alpha-Sr3(PO4)2 (R-3m): calculated and measured properties

Bulk modulus
- measured: 89.5 GPa (powder, room-temperature synchrotron XRD in multianvil press to 20 GPa)
- calculated, PBE+D3: 91 GPa
- calculated, HSEsol: 100 GPa
- calculated, LDA: 110 GPa
- calculated, PBE0: 90.2 GPa
- calculated, PBEsol, Reuss's bound at 300 K, on the crystal relaxed again in that: 85.5 GPa
- calculated, HSE06: 89.1 GPa
- calculated, rev-vdW-DF2: 93.9 GPa
- calculated, r²SCAN+D4: 99.8 GPa
- calculated, optB86b-vdW: 95.3 GPa
- calculated, BEEF-vdW: 75.9 GPa
- calculated, PBE: 81 GPa
- calculated, PBEsol: 94.51 GPa
- calculated, MS2: 95.3 GPa
- calculated, B3LYP: 84.2 GPa

Highest zone-center phonon (calculated without LO-TO splitting)
- measured: 1071 cm⁻¹ (powder, Raman)
- calculated, HSE06: 1089 cm⁻¹
- calculated, LDA: 1056 cm⁻¹
- calculated, r2SCAN: 1070 cm⁻¹
- calculated, r²SCAN+rVV10: 1073 cm⁻¹

Formation energy
- measured: -985.4 kcal/mol, or -3.287 eV/atom (formation enthalpy, 298 K)
- calculated, LDA: -3.338 eV/atom
- calculated, rVV10: -3.044 eV/atom
- calculated, LAK: -3.172 eV/atom
- calculated, r²SCAN+D3: -3.218 eV/atom
- calculated, r²SCAN+rVV10: -3.227 eV/atom
- calculated, PBE: -2.878 eV/atom
- calculated, PBE0: -3.028 eV/atom
- calculated, B3LYP: -3.1 eV/atom
- calculated, r2SCAN: -3.162 eV/atom
- calculated, SCAN: -3.186 eV/atom
- calculated, RPBE: -2.699 eV/atom
- calculated, optB86b-vdW: -3.082 eV/atom
- calculated, HSE06: -3.011 eV/atom
- calculated, PBEsol: -3.008 eV/atom

Lattice constant c
- measured: 19.79 Å (rhombohedral, hexagonal axes)
- measured: 19.786 Å (300 K, diffraction)
- calculated, LAK: 19.93 Å
- calculated, HSE06: 19.82 Å
- calculated, PBEsol: 19.73 Å
- calculated, RPBE: 20.37 Å
- calculated, PBE0: 19.81 Å
- calculated, LDA: 19.47 Å
- calculated, r2SCAN: 19.82 Å
- calculated, revPBE+D3: 19.85 Å
- calculated, r²SCAN+rVV10: 19.75 Å
- calculated, PBE: 20.02 Å
- calculated, revPBE: 20.27 Å
- calculated, HSEsol: 19.61 Å
- calculated, B3LYP: 19.95 Å
- calculated, vdW-DF2: 20.17 Å

Volume
- measured: 12.76 Å³/atom (300 K, diffraction)
- calculated, PBEsol: 12.63 Å³/atom
- calculated, MACE-MPA-0 (machine-learned potential): 13.26 Å³/atom
- calculated, PBEsol, at 300 K with vibrations, on the crystal relaxed again in that: 12.86 Å³/atom
- calculated, PBE: 13.24 Å³/atom
- calculated, r2SCAN: 12.79 Å³/atom
- calculated, MS2: 12.75 Å³/atom
- calculated, r²SCAN, at 300 K with vibrations: 13.02 Å³/atom
- calculated, SCAN: 12.62 Å³/atom
- calculated, HSE06: 12.87 Å³/atom
- calculated, r²SCAN0: 12.6 Å³/atom
- calculated, LAK: 12.97 Å³/atom
- calculated, PBE0: 12.85 Å³/atom
- calculated, optB86b-vdW: 12.79 Å³/atom
- calculated, RPBE: 13.89 Å³/atom

Lattice constant a
- measured: 5.39 Å (single crystal, single-crystal diffraction)
- measured: 5.378 Å (diffraction)
- measured: 5.389 Å (rhombohedral, hexagonal axes)
- calculated, HSE06: 5.409 Å
- calculated, r²SCANh: 5.381 Å
- calculated, BEEF-vdW: 5.475 Å
- calculated, vdW-DF2: 5.519 Å
- calculated, HSEsol: 5.343 Å
- calculated, PBEsol: 5.367 Å
- calculated, LDA: 5.293 Å
- calculated, PBE0: 5.405 Å
- calculated, r2SCAN: 5.393 Å
- calculated, AM05: 5.395 Å
- calculated, rVV10: 5.434 Å
- calculated, MS2: 5.38 Å
- calculated, RPBE: 5.542 Å
- calculated, PBE: 5.457 Å